Simulation summary

Q: What does AM05 give for Cd₈SSeTe₆ [Pmm2, #25]?
A: The average electron effective mass is 0.06 m_e.

Task: estimate the SevenNet-l3i5 (machine-learned potential) result for magnesium metagermanate ilmenite.
Answer: mean atomic volume 10.1 Å³ per atom
Experimentally, it has a volume of 9.67 Å³/atom (diffraction).